Computed values

Q: What does PBE+D3 give for a (11-20) slab of magnesium cadmium zinc oxide (Mg2CdZnO4) (P3m1) (8.3 Å thick layer)?
A: The theoretical bandgap is 1.61 eV.

Task: estimate the HSE06@PBE result for a (100) slab of ordered Hf0.5Zr0.5O2 (I-4m2) (4.0 Å thick layer).
Answer: theoretical bandgap 6.33 eV

Q: What does DFT-PBEsol give for ordered Hf0.5Ti0.5O2 (I-4m2)?
A: The theoretical bandgap is 2.25 eV.
Experiment gives Hf0.5Ti0.5O2 (orthorhombic, Pbcn) an optical gap of 3.42 eV (nanostructure, nanocrystalline sputtered film, allowed indirect transition, optical transmission).

Task: estimate the MS2 result for a sheet of r-BN (R3m) (1 layer).
Answer: theoretical bandgap 4.91 eV
Experiment gives BN (R3m) an optical gap of 6.15 eV (film, 1 layer, 4 K, deep-UV reflectance contrast).